alpha-Sn in Fd-3m / GFN1-xTB (tight binding) / cell volume per atom 34 Å^3/atom [measured: volume 34.19 Å³/atom (diffraction)]
Hf4PtSi3 in Pm, (001) plane strained biaxially by +4.5%, remaining dimensions unchanged / PET-OMat-S (machine-learned potential) / total energy per atom referenced to zero strain 73.47 meV/atom / ⟨σ_∥⟩ (tension positive) 13.19 GPa
Li2MgPb in Fm-3m / PBE / density of states within about 0.2 eV of the Fermi energy 0.248 states/eV per atom / average v_F 8.716 10⁵ m/s
marcasite-type iron diselenide in Pnnm, ε = +3% along [001], all other strain components zero / HSE06 (remark: doubtful) / calculated energy band gap 1.7 eV [measured: unstrained FeSe2 (Pnnm): band gap 0.9 eV]
KYGa2Sb2 in Pmm2, at p = 4.5 GPa / PBE / density of states within about 0.2 eV of the Fermi energy 0.335 states/eV per atom
HgZnS2 in P3m1, +3% biaxial strain in the (11-20) plane / LDA / calculated energy band gap 0.0 eV
rutile manganese dioxide, (001)-plane biaxial strain: +1.2% / PW91 / electronic DOS g(E_F) 0.255 states/eV per atom / highest spin magnetic moment among all atomic sites 2.372 μB [measured: unstrained MnO2 (P42/mnm): ordered moment 2.34 μB (for Mn)]
Pb2SSe in P4/mmm, -2.4% biaxial strain in the (001) plane / SCAN / cell volume per atom 27 Å^3/atom
B4 magnesium oxide / SCAN / effective mass of electrons 0.36 m_0
SnCSi2O8 in Cmmm / PBEsol (remark: doubtful) / hole eff. mass (directional harmonic avg.) 1.848 m_0
AgCuCoSn in F-43m, at p = 2.5 GPa / r2SCAN (remark: doubtful) / magnetization M 0.4 μ_B/atom
InGa5N6 in Cm, (001)-plane biaxial strain: -0.5% / SevenNet-l3i5 (machine-learned potential) / total energy per atom referenced to zero strain 0.556 meV/atom / ⟨σ_∥⟩ (tension positive) -1.438 GPa
PtSn4 in Ccce, +1.5% uniaxial strain along [001] / r2SCAN (remark: doubtful: the k-mesh, or the interpolation on it, may be too coarse) / cell length a 6.439 Å / lattice parameter c 6.555 Å [measured: PtSn4 (orthorhombic PtSn4, Ccce): a = 6.418, b = 11.366, c = 6.384 Å (Ccce setting, diffraction refinement, on the paper's own axes)]
γ-lithium arsenate, (001)-plane biaxial strain: +1.5% / mBJ / calculated energy band gap 6.5 eV
Mo2VN3 in P-6 / PET-OMat-S (machine-learned potential) / cell volume per atom 10 Å^3/atom
NaSr2O6I in Fm-3m / SCAN / effective mass of electrons 0.50 m_0
CdZnS2 in I-42d / MACE-MPA-0 (machine-learned potential) / compression modulus 59 GPa
layered Li2MnO3, at p = 12 GPa / r2SCAN / magnetization M 0.0 μ_B/atom
Hf2ZrMoN4 in Pmm2 / r2SCAN / calculated energy band gap 0.0 eV
In2AlGaSSe3 in P3m1, ε = +1.6% along [1-100], all other strain components zero / PET-MAD-S 1.6+D3(BJ) (machine-learned potential) / total energy per atom referenced to zero strain 1.687 meV/atom / uniaxial normal stress (compression negative) 1.280 GPa
Pt2BeSi in Fm-3m / PBEsol / calculated energy band gap 0.0 eV
NaNbS2 in P63/mmc / PBEsol / calculated direct band gap 1.334 eV
CdZn3Te4 in P3m1, +1% uniaxial strain along [0001] / SevenNet-l3i5 (machine-learned potential) / total energy per atom referenced to zero strain 0.681 meV/atom / uniaxial normal stress (compression negative) 0.694 GPa
smithsonite (zinc carbonate) in R-3c / PBEsol / hole eff. mass (directional harmonic avg.) 1.659 m_0
Ba3ZrTi2O9 in Cmm2, -0.8% biaxial strain in the (100) plane / PBEsol / cell volume per atom 13 Å^3/atom
ScGe2SbS5, sheet, biaxially strained in plane by +1% / PBEsol / effective mass of electrons 2.28 m_0
IrHf2NbO8 in Cmm2 / PBE / hole eff. mass (directional harmonic avg.) 1.413 m_0
Sb2SeS2, sheet / PBE / E_vac − E_CBM 3.7 eV
WMoO6 in P4/mmm, at p = 2.5 GPa / LDA / density of states within about 0.2 eV of the Fermi energy 0.147 states/eV per atom
ZrMoSi4 in P2, under uniaxial strain of -0.8% in the [001] direction / LDA / density of states within about 0.4 eV of the Fermi energy 0.301 states/eV per atom / total energy per atom referenced to zero strain 0.840 meV/atom / uniaxial normal stress (compression negative) -2.273 GPa
Na3IrMn2O6 in C2/m / PBE+U / magnetization M 0.7 μ_B/atom
MgZnO2 in P4/mmm, (100) plane strained biaxially by -2.25%, remaining dimensions unchanged / GW (G0W0@PBE) / calculated energy band gap 3.4 eV [measured: Mg0.5Zn0.5O (alloy): band gap 4.5 eV (film)]